PdPtSn2S6 [Cm] by r2SCAN+rVV10 → lattice constant a 14.81 Å, lattice constant b 3.592 Å, lattice constant c 9.307 Å, density 5.189 g/cm³, mean distance to the nearest neighbour 2.365 Å, β of the conventional cell 109.1 °
C4H12I4N2 [#2], 8 GPa by r²SCAN → lattice constant a 5.970 Å, lattice constant b 6.810 Å, lattice constant c 7.558 Å, density 4.068 g/cm³, mean distance to the nearest neighbour 1.348 Å, shortest distance from H to its first shell of neighbours 1.031 Å [experiment: C4H12I4N2 (P-1): a = 6.519, b = 7.495, c = 8.131 Å (single crystal, 295 K, single-crystal X-ray diffraction, on the paper's own axes)]